Measurements on KYS2 (R-3m) find an optical gap of 4.01 eV (at room temperature, from photoluminescence excitation spectra, on an Eu-doped single crystal). With r2SCAN0, we obtain for As substituting for S in KYS2 (R-3m) (7.14% As) (remark: doubtful) a computed maximum gap around the Fermi energy of 2.042 eV.
Experimentally, undoped InBO3 (R-3c) has a band gap of 5.4 eV (powder). Calculations on a silicon atom occupying a boron lattice site (Si_B) in calcite-type indium(III) borate (25% Si) with GGA-PBE yield a computed maximum gap around the Fermi energy of 1.784 eV and a computed electronic gap between occupied and empty levels of 0.000 eV.
With PBEsol+D3, we obtain for a neutral cesium-site vacancy (V_Cs) in tetragonal cesium hydrogen fluoride (I4/mcm) (32-atom cell) a computed maximum gap around the Fermi energy of 6.975 eV and a computed electronic gap between occupied and empty levels of 0.000 eV.
Calculations on ordered MoS₁.₅Se₀.₂₅Te₀.₂₅ (P3m1) with vdW-DF-cx yield a computed maximum gap around the Fermi energy of 0.259 eV and a computed electronic gap between occupied and empty levels of 0.259 eV.
Calculations on Sn3S5Se (P3m1) with HSE06@PBE yield a computed maximum gap around the Fermi energy of 1.449 eV and a computed electronic gap between occupied and empty levels of 1.449 eV.
Calculations on Zn substituting for Al in InGaAl2N4 (P-42m) (12.5% Zn) with GGA-PBE yield a computed maximum gap around the Fermi energy of 1.849 eV and a computed electronic gap between occupied and empty levels of 0.000 eV.
In experiments on Mg0.5Zn0.5O (alloy), the band gap is 4.5 eV (film). With GGA-PBEsol, we obtain for neutral magnesium on the zinc site (Mg_Zn) in ordered Mg₀.₅Zn₀.₅O (P3m1) (36-atom cell) a computed maximum gap around the Fermi energy of 1.909 eV and a computed electronic gap between occupied and empty levels of 1.909 eV.
Calculations on CaZrO3 (P3m1) (under +2% of biaxial strain in the (0001) plane (on the ordered crystal's own axes)) with HSE06@PBE yield a computed maximum gap around the Fermi energy of 5.447 eV and a computed electronic gap between occupied and empty levels of 5.447 eV.
With r²SCAN, we obtain for Li₂CuMoWO₈ (P1) a computed maximum gap around the Fermi energy of 1.032 eV and a computed electronic gap between occupied and empty levels of 0.989 eV.
Calculations on Li substituting for Zn in ScZnInO4 (R3m) (25% Li) with WC yield a computed maximum gap around the Fermi energy of 2.186 eV and a computed electronic gap between occupied and empty levels of 0.000 eV.
Calculations on a titanium atom occupying an indium lattice site (Ti_In) in ordered Sc₀.₅In₀.₅N (R3̄m) (under +1.6% of biaxial strain in the (0001) plane ({111} on the underlying cubic axes), 7.69% Ti) with HSE (remark: doubtful) yield a computed maximum gap around the Fermi energy of 1.271 eV.
Experimentally, undoped CrPS4 (C2/m) has an optical gap of 1.4 eV (optical absorption edge). With B3LYP, we obtain for neutral phosphorus on the chromium site (P_Cr) in CrPS₄ (chromium phosphorus tetrasulfide) (C2/m) (36-atom cell) a computed maximum gap around the Fermi energy of 2.155 eV, a computed electronic gap between occupied and empty levels of 2.155 eV, a net spin magnetization integrated over the cell of 15 μB and a largest on-site spin moment of 3.007 μB.
With GGA-PBE, we obtain for Sc₃Ga₂AlN₆ (Cm) a computed maximum gap around the Fermi energy of 2.430 eV and a computed electronic gap between occupied and empty levels of 2.430 eV.
Calculations on Cd substituting for Bi (6-fold site) in LaBi2FeO6 (R3) (1 in 6) with B3LYP (remark: doubtful: the run may have ended in a false, metastable or unconverged electronic or spin state) yield a computed maximum gap around the Fermi energy of 2.929 eV, a computed electronic gap between occupied and empty levels of 2.929 eV, a net spin magnetization integrated over the cell of 8 μB and a largest on-site spin moment of 3.933 μB.
With LDA, we obtain for a carbon atom occupying a nitrogen lattice site (C_N) (next to 3 Si and 1 Zn) in ZnSiN₂ (zinc silicon nitride) (R3m) (1 in 14) a computed maximum gap around the Fermi energy of 1.347 eV and a computed electronic gap between occupied and empty levels of 0.000 eV.
Calculations on ordered In₀.₅Al₁.₅O₃ (R3) with HSEsol yield a computed maximum gap around the Fermi energy of 5.158 eV and a computed electronic gap between occupied and empty levels of 5.158 eV.
With HSE06@PBE, we obtain for ordered Ta₁.₅Nb₀.₅O₅ (Pm) a computed maximum gap around the Fermi energy of 4.732 eV and a computed electronic gap between occupied and empty levels of 4.732 eV.
Calculations on a neutral oxygen-site vacancy (V_O) (site 1 of 6) in ordered Sn₀.₅Si₀.₅O₂ (P2) (36-atom cell) with PBEsol0 yield a computed maximum gap around the Fermi energy of 4.286 eV and a computed electronic gap between occupied and empty levels of 4.286 eV.
With GGA-PBE, we obtain for an antimony atom occupying a tellurium lattice site (Sb_Te) in a sheet of MoTe₂ (molybdenum(IV) telluride) (1 in 24) a computed maximum gap around the Fermi energy of 1.083 eV and a computed electronic gap between occupied and empty levels of 0.000 eV.
With PBE0@PBE, we obtain for a neutral yttrium-site vacancy (V_Y) in YGaAl₂N₄ (P4̄2m) (32-atom cell) (remark: doubtful) a computed maximum gap around the Fermi energy of 1.840 eV.
With revTPSS, we obtain for ordered PbS₀.₆Se₀.₄ (R3̄m) a computed maximum gap around the Fermi energy of 0.253 eV and a computed electronic gap between occupied and empty levels of 0.253 eV.
Calculations on an aluminum atom occupying a gallium lattice site (Al_Ga) (site 2 of 2) in ordered In₀.₅Ga₀.₅Se (P3m1) (1 in 8) with HSE06@PBE yield a computed maximum gap around the Fermi energy of 1.046 eV and a computed electronic gap between occupied and empty levels of 1.046 eV.
Calculations on a neutral silicon-site vacancy (V_Si) (site 2 of 2) in InSi₂TaO₈ (I4̄m2) (36-atom cell) with BLYP yield a computed maximum gap around the Fermi energy of 3.103 eV and a computed electronic gap between occupied and empty levels of 0.000 eV.
Calculations on Si substituting for Ga (site 5 of 8) in Ga8Se5S3 (P3m1) (12.5% Si) with r2SCAN+D3(BJ) (remark: doubtful) yield a computed maximum gap around the Fermi energy of 0.480 eV.